DFT results

We ran BEEF-vdW on tetragonal V$_{10}$MnCuSi$_4$ [I-42m, no. 121] (at p = 20 GPa) and found that its density of states within about 0.4 eV of the Fermi energy is 0.722 states/eV per atom.

When bromoform (CHBr3) [P63] (at 1.5 GPa) is calculated with DD-RSH-CAM, the computed lowest direct bandgap is 6.539 eV.

When orthorhombic Ag$_2$CoGeSe$_4$ [Pmn2$_1$, no. 31] (spiral magnetic structure, 90° turn angle) is calculated with r2SCAN meta-GGA, the net magnetization is 0.00 μ_B/atom.

We ran BLYP+D3 on indium gallium aluminum selenide (InGaAl₄Se₆) [Cm, monoclinic] (sheared by +3.38% between the [010] and [001] axes) and found that its computed energy gap is 1.81 eV.

We ran PET-OMAD-S (machine-learned potential) on monoclinic CuAsSe$_4$ [C2/m, no. 12] and found that its volume is 19.6 Å³ per atom.

When orthorhombic ordered Mg$_{0.5}$Cd$_{0.5}$PbO$_2$ [Pmm2, no. 25] (constrained to the MgCdSn$_2$O$_4$ lattice) is calculated with r²SCAN+rVV10, the strong-absorption edge at α = 10 × 10⁴ cm⁻¹ is 1.700 eV, the 589 nm reflectivity is 27.72 %, the real part of the complex refractive index at 589 nm is 2.954, the 589 nm extinction coefficient is 0.845, the real part of the complex refractive index at 193 nm is 1.610 and the 193 nm extinction coefficient is 1.121.

We ran SevenNet-0 (machine-learned potential) on Pd2CoSn [F-43m] and found that its volume is 15.6 Å³ per atom.

We ran rVV10 on monoclinic Ge$_2$H$_8$N$_2$ [P2$_1$/c, no. 14] (at p = 2 GPa) and found that its volume is 9.6 Å³ per atom.

When tetragonal UAg$_2$Si$_2$ [I4/mmm, no. 139] is calculated with HSE06 hybrid DFT (remark: doubtful: it includes the strain energy of another functional's geometry), the ΔH$_f$ is -0.32 eV atom⁻¹.

We ran SevenNet-l3i5 (machine-learned potential) on Hf4Ir3Au [Pm] (remark: without LO-TO splitting) and found that its highest-frequency Γ mode without LO–TO splitting is 144 1/cm.

When CoPt3 [Pm-3m] (-0.75% uniaxial strain along [110]) is calculated with MACE-MPA-0 (machine-learned potential), the volume is 14.7 Å³ per atom. Experimentally, unstrained CoPt3 (Pm-3m) has a volume of 14.06 Å³/atom (diffraction).

We ran DFT-LDA on rhombohedral CGa$_4$I$_6$O [R3m, no. 160] (at p = 1 GPa) and found that its volume is 29.5 Å³ per atom.

We ran HSE06 hybrid DFT on zinc metasilicate ilmenite (ε_[0001] = +1.2%, uniaxial) and found that its lattice parameter a is 4.740 Å, its c lattice constant is 14.00 Å, its calculated density is 5.174 g/cm3, its average nearest-neighbor distance is 1.814 Å, its shortest bond length from Si to its first coordination sphere is 1.772 Å and its maximum first-shell bond length around silicon is 1.806 Å. When unstrained ZnSiO3 (ilmenite, R-3) is measured, a = 4.746, c = 13.757 Å and the density is 5.253 g/cm³ (X-ray density, powder X-ray diffraction).

We ran r²SCANh on trigonal ordered Ga$_{0.75}$Al$_{0.25}$Te$_{0.25}$Se$_{0.75}$ [P3m1, no. 156] and found that its computed lowest direct bandgap is 1.541 eV.

When tetragonal LiAgAlInS$_4$ [I-4, no. 82] (applied [001]–[100] shear of +2.25%) is calculated with HSE06 hybrid DFT, the average nearest-neighbor distance is 2.346 Å, the shortest bond length from Li to its first coordination sphere is 2.431 Å and the maximum first-shell bond length around lithium is 2.451 Å.

We ran GGA-PBEsol on tetragonal tungsten phosphide (WP) [I4$_1$/amd, no. 141] and found that its density of states within about 0.2 eV of the Fermi energy is 0.551 states/eV per atom.

We ran DFT-LDA on hcp copper ((0001)-plane biaxial strain: +4.5%) (remark: without LO-TO splitting) and found that its highest-frequency Γ mode without LO–TO splitting is 280 1/cm.

We ran r2SCAN meta-GGA on monoclinic Ni$_3$AgSn$_2$Sb [Cm, no. 8] (at p = 4 GPa) and found that its maximum first-shell bond length around nickel is 2.766 Å and its volumetric strain is -3.367 %.

We ran MACE-MPA-0 (machine-learned potential) on tetragonal GST124 (GeSb$_2$Te$_4$) [I-4m2, no. 119] and found that its ΔH$_f$ is -0.05 eV atom⁻¹. As measured, GeSb2Te4 (phase not stated) has a formation enthalpy of -92 kJ/mol, or -0.136 eV/atom.

We ran r2SCAN meta-GGA on Au2CdTe2 [P21/m] and found that its calculated density is 10.30 g/cm3, its average nearest-neighbor distance is 2.859 Å, its lattice parameter a is 5.815 Å, its b lattice parameter is 4.127 Å, its c lattice constant is 10.64 Å and its β (conventional cell) is 105.8 deg.

When tetragonal Ca$_3$Cu$_2$O$_4$Cl$_2$ [I4/mmm, no. 139] ((100) biaxial strain, ε$_∥$ = +2%, ε$_⊥$ = 0) is calculated with rev-vdW-DF2, the computed energy gap is 0.00 eV. Experimentally, unstrained Ca3Cu2O4Cl2 (I4/mmm) has a band gap of 1.4 eV (single crystal, 77 K, scanning tunnelling spectroscopy).

We ran PET-MAD-S 1.6 (machine-learned potential) on monoclinic Li$_2$Ge$_2$S$_3$ [C2/m, no. 12] and found that its polycrystalline shear modulus in the Voigt-Reuss-Hill approximation is 18.75 GPa, its isotropic Young's modulus in the Voigt–Reuss–Hill (VRH) scheme is 44.96 GPa, its Voigt-Reuss-Hill Poisson ratio ν$_{VRH}$ is 0.199, its speed of sound (longitudinal, polycrystalline) is 4.095 km/s, its transverse wave speed c$_T$ in a polycrystalline solid is 2.510 km/s and its elastic Debye temperature θ$_D$ is 302.1 K.

When monoclinic Ag$_4$Sn [C2/m, no. 12] ((100)-plane biaxial strain: +1.2%) is calculated with r2SCAN meta-GGA, the lattice parameter a is 9.287 Å, the b lattice parameter is 4.303 Å, the c lattice constant is 6.617 Å, the calculated density is 9.826 g/cm3, the average nearest-neighbor distance is 2.899 Å and the shortest bond length from Ag to its first coordination sphere is 2.892 Å. In experiments on unstrained Ag4Sn (Mg type (hP2), P63/mmc), the density is 10 g/cm³.

When cubic Laves phase LaAl2 [Fd-3m] is calculated with GGA-PBEsol, the density of states within about 0.2 eV of the Fermi energy is 0.642 states/eV per atom, the polycrystalline shear modulus in the Voigt-Reuss-Hill approximation is 48.33 GPa, the isotropic Young's modulus in the Voigt–Reuss–Hill (VRH) scheme is 118.4 GPa, the single-crystal elastic constant C11 is 145.9 GPa, the single-crystal elastic constant C12 is 34.45 GPa and the single-crystal elastic constant C44 is 43.93 GPa. In experiments on it, the C11 is 144 GPa.

When trigonal Mg$_3$Cd$_2$ZnSe$_6$ [P3m1, no. 156] is calculated with HSE06 hybrid DFT, the computed energy gap is 2.17 eV.

When trigonal Pd$_3$In$_2$ [P-3m1, no. 164] is calculated with r²SCAN-L, the density of states within about 0.2 eV of the Fermi energy is 0.480 states/eV per atom.

We ran MACE-MPA-0 (machine-learned potential) on trigonal ScInPbCl$_6$ [P312, no. 149] (ε_[0001] = +1.5%, uniaxial) and found that its energy difference ΔE with respect to the unstrained lattice is 0.222 meV per atom and its stress along the uniaxial loading direction (positive for tension) is 0.138 GPa.

When orthorhombic Li$_2$CdSiSe$_4$ [Pmn2$_1$, no. 31] is calculated with evGW0@PBEsol, the computed lowest direct bandgap is 3.344 eV and the median optical transition energy is 7.311 eV.

When cubic YPtAu$_4$ [F-43m, no. 216] is calculated with SevenNet-l3i5 (machine-learned potential), the polycrystalline shear modulus in the Voigt-Reuss-Hill approximation is 26.20 GPa, the isotropic Young's modulus in the Voigt–Reuss–Hill (VRH) scheme is 73.89 GPa, the single-crystal elastic constant C11 is 170.5 GPa, the single-crystal elastic constant C12 is 120.4 GPa, the single-crystal elastic constant C44 is 27.01 GPa and the Voigt-Reuss-Hill Poisson ratio ν$_{VRH}$ is 0.410.

When orthorhombic YNi$_2$Zn [Pmma, no. 51] is calculated with GGA-PBEsol, the density of states within about 0.2 eV of the Fermi energy is 0.703 states/eV per atom.

When rhombohedral RbTaBr$_6$ [R-3m, no. 166] is calculated with HSE06 hybrid DFT (remark: doubtful: two programs disagree under PBEsol), the CBM effective mass is 1.92 m_e.

When rhombohedral iron carbide (Fe$_3$C) [R-3c, no. 167] (parallel spin alignment) is calculated with OFR2, the net magnetization is 1.54 μ_B/atom. In the lab, Fe3C (cementite, Pnma) shows a saturation moment per atom of 1.2 μB (291 K, average per Fe atom at 18 C).